Formula; Space group; Case; Functional; Remark; ΔHf [eV/atom]; experimental value
ε-indium(II) selenide; -; -; optB88-vdW; -; -0.53; InSe (phase not stated): formation enthalpy = -0.6115 eV/atom (298.15 K)
SrSnSe₂; Fd-3m; -; DFT (PBEsol); doubtful: it includes the strain energy of another functional's geometry; -1.19; -
B20 nickel monosilicide; P2₁3; -; DFT-LDA; doubtful: it includes the strain energy of another functional's geometry; -0.49; NiSi (Pnma): formation enthalpy = -86.3 kJ/mol
ZrSi₃O₈; Immm; -; DFT (r2SCAN); -; -2.93; -
Ba₃HfZrSnO₉; Amm2; -; SevenNet-l3i5 (machine-learned potential); -; -2.94; -
Hg3Bi2S2Cl8; C2/m; -; PBE+D3(BJ); -; -0.83; -
Cd2SSe; P4/nmm; -; r²SCAN+rVV10; -; -0.72; -
In₄S₃Se₃; P2/m; -; r²SCAN+D3(BJ); -; -0.73; -
TaNbC; P3m1; -; SCAN; -; -0.61; -
PbGe₇; Pmm2; -; SevenNet-l3i5 (machine-learned potential); -; 0.08; -
HfSnO₄; Cmmm; -; PW91; -; -2.53; -
SnMoS₄; P2/m; -; r²SCAN+rVV10; doubtful: it includes the strain energy of another functional's geometry; -0.56; -
Ta4Co7Cu; C2/m; -; DFT (PBEsol); -; -0.20; -
Ca₂ScTaO₆; P4/mmm; -; MACE-MPA-0 (machine-learned potential); -; -3.20; -
GaB₃N₃As; Pmm2; -; MS2; doubtful: it includes the strain energy of another functional's geometry; -0.19; -
rhombohedral barium titanium oxide; -; -; DFT (PBE); -; -3.07; BaTiO3 (P4mm): formation enthalpy = -1659.8 kJ/mol (298 K)
Ag₃In₃PbSb; Pm; -; DFT (r2SCAN); -; 0.03; -
Tb3Fe6In2; Im-3m; -; DFT (PBE); -; -0.01; -
ScMnSe₃; C2/m; -; rev-vdW-DF2; -; -0.82; -
Al₃Ta₃As₈; P-6; -; r²SCAN+rVV10; doubtful: it includes the strain energy of another functional's geometry; -0.03; -
Hf₂Ti₂NbN₅; Cm; -; DFT (PBEsol); -; -1.82; -
Cs2LiCo3F12; C2/m; -; PBE+U; -; -2.60; -
MnGaNbO5; C2/c; -; PBE+U; -; -2.48; -
Heusler LiAg₂Sn; Fm-3m; -; RPBE; -; -0.22; -
ZrSnSSe3; P3m1; -; PBE+D3(BJ); -; -0.93; -
Mo2SSe3; P3m1; -; DFT-LDA; doubtful: it includes the strain energy of another functional's geometry; -0.57; -
InLaNb2O7; I-4m2; -; DFT (PBEsol); -; -2.65; -
GeSiO₄; Cc; -; PBEsol+D3; doubtful: it includes the strain energy of another functional's geometry; -2.08; -
zinc aluminate spinel; Fd-3m; -; r²SCAN+D3(BJ); -; -2.98; formation enthalpy = -2071 kJ/mol (298 K)
Li₃Co₂VO₆; C2/m; -; DFT (PBEsol); -; -1.83; -
SnSiGe₂; P-4m2; -; SevenNet-l3i5 (machine-learned potential); -; 0.03; -
Pb2HfTiO6; P4mm; started as P4mm; MACE-MPA-0 (machine-learned potential); -; -2.60; -